[r²SCAN0] K1 Lu1 S2 [C2/m], P on the S site, doped at 1 in 18, biaxially strained by -1.5% in the (101̄0) plane: calculated energy gap between occupied and unoccupied states = 1.740 eV, total spin magnetic moment of the cell = 1 μB, largest local magnetic moment (spin contribution) = 0.468 μB
[PBE+D3(BJ)] S2 Te2 Ti1 W1 [P6̄m2], neutral vacancy on the W sublattice, periodic cell with 24 atoms: largest local magnetic moment (spin contribution) = 0.056 μB
[PBEsol+D3(BJ)] Ca1 Ge1 H2 O4 [I4̄2d]: calculated energy gap = 4.3 eV
[rev-vdW-DF2] Br1 I1 Ni1 [R3m]: calculated energy gap between occupied and unoccupied states = 0.187 eV
[PBEsol] C1 Nb1 [P6₃/mmc], (101̄0) facet, t_film = 12.8 Å (remark: doubtful: it includes the strain energy of another functional's geometry): E_surf = 2.2 J/m² [measured: C1 Nb1 (Fm-3m): mean surface energy = 2.35 J/m²]
[r2SCAN] Cl4 Cs2 Pd1 [P4/mmm], In on the Pd site, 1 of 4 replaced: total spin magnetic moment of the cell = 1 μB, largest local magnetic moment (spin contribution) = 0.332 μB
[PBE] Pb1 S2 Se1 Zr1 [Pm] (remark: doubtful: it includes the strain energy of another functional's geometry): energy of mixing ΔE_mix (reference states: PbZrS₃ and PbZrSe₃, both in space group R3m) = -5.020 meV per atom
[rev-vdW-DF2] Nb1 Si4 W1 [C2/m] (remark: doubtful: it includes the strain energy of another functional's geometry): formation enthalpy = -0.3 eV per atom
[PBEsol] As2 Cu2 Sr1 [I4/mmm]: average DOS within approximately ±0.4 eV of the Fermi level = 0.362 states/eV per atom
[PBEsol] Nb1 O5 Ta1 [Pm], Ti on the Nb site, 1 of 4 replaced: ΔE_sub = 1.2 eV
[r2SCAN] A15 Nb₃Ge [Pm3̄n], As on the Ge site, 1 of 8 replaced: length of lattice vector a = 5.142 Å, doped-site bond distance d_avg, averaged over the 12 nearest neighbours = 2.867 Å, change in average atomic volume = -0.123 %
[PBEsol] Ga1 Se1 Te1 Tl1 [Ima2]: volume per atom = 28 Å^3/atom
[LDA] fcc Ru: average DOS within approximately ±0.4 eV of the Fermi level = 0.979 states/eV per atom
[PET-OMAD-S+D3(BJ) (machine-learned potential)] BiSbTe3 [P2/m]: formation enthalpy = -0.2 eV per atom
[LDA] 2H-SiC [P63mc]: length of lattice vector a = 3.056 Å, c = 5.016 Å, mass density = 3.282 g cm⁻³, average nearest-neighbor distance = 1.871 Å, average distance between C and its 4 nearest neighbours = 1.875 Å [measured: a = 3.079, c = 5.053 Å (2H wurtzite, single crystal, X-ray diffraction), density = 3.2 g/cm³ (2H wurtzite, single crystal, X-ray density, X-ray diffraction)]
[r2SCAN] Si7C [P-1], B substituting for C, 1 in 4: average DOS within approximately ±0.4 eV of the Fermi level = 0.097 states/eV per atom
[r2SCAN] S6 Sn2 Zr1, P on the S site (next to 1 Sn and 2 Zr) in a sheet, doped with 8.33% phosphorus: electron affinity χ = 5.7 eV
[PBE] BaPtP [P213], Sr substituting for Ba, 1 in 8: ΔE_sub = 0.1 eV
[PBE] Ag1 Pb1 [Pm3̄m]: length of lattice vector a = 3.661 Å
[PBE] N3 Sc2 Y1 [P3̄m1], C on the N site (site 3 of 3), doped with 16.7% carbon: length of lattice vector a = 3.299 Å, c = 16.31 Å, doped-site bond distance d_avg, averaged over the 6 nearest neighbours = 2.364 Å, change in average atomic volume = 1.901 %
[PET-OMAD-S (machine-learned potential)] D023 ZrAl₃, neutral antisite Al on the Zr sublattice, supercell size: 40 atoms, chemical potential limit: Al-rich: formation energy = 0.5 eV
[PBEsol] Mn1 Sb1, (112̄0) slab, t ≈ 8 Å, outermost Mn atoms replaced with Pt: average DOS within approximately ±0.2 eV of the Fermi level = 0.627 states/eV per atom, spin polarization near EF = -17.20 %, largest local magnetic moment (spin contribution) = 2.414 μB
[LDA] Cu: volume per atom = 11 Å^3/atom [measured: volume = 11.83 Å³/atom (diffraction)]
[PBE] Mg1 S2 Se1 Zn2 [I4̄m2], (100) facet, t_film = 6.0 Å: calculated energy gap = 2.2 eV
[LDA] ordered Cd₀.₅Hg₀.₅Se [P3m1], (112̄0) facet, t_film = 8.7 Å (remark: doubtful: it includes the strain energy of another functional's geometry): E_surf = 0.4 J/m²
[HSE06] Hf1 Pt3 S3 Se3 Te2, two-dimensional crystal (remark: doubtful): electron affinity χ = 4.5 eV
[RPBE] ordered Hg₀.₄Mg₀.₆S₀.₈Se₀.₂ [R3m], (112̄0) facet, t_film = 6.2 Å: E_surf = 0.4 J/m²
[LDA] NaBiCl4 [C2/m] (remark: doubtful: it includes the strain energy of another functional's geometry): formation enthalpy = -1.4 eV per atom
[r²SCAN+D3(BJ)-ATM] Mo1 Nb1 Se4 [Pmma], two-dimensional crystal, 1-layer-thick film: average DOS within approximately ±0.2 eV of the Fermi level = 0.543 states/eV per atom
[PET-OMat-S (machine-learned potential)] 2H-BaMnO3 [P63/mmc]: volume per atom = 14 Å^3/atom [measured: volume = 13.54 Å³/atom (diffraction)]
[PBE] Co1 Nb1 Pt1 Si2 [I4̄m2] (remark: doubtful): average DOS within approximately ±0.4 eV of the Fermi level = 0.631 states/eV per atom
[PBE] Al3 Ga2 In1 P6 [P31m], neutral antisite In on the Al sublattice, vs. pure elements, 36 atoms/cell: formation energy = 0.9 eV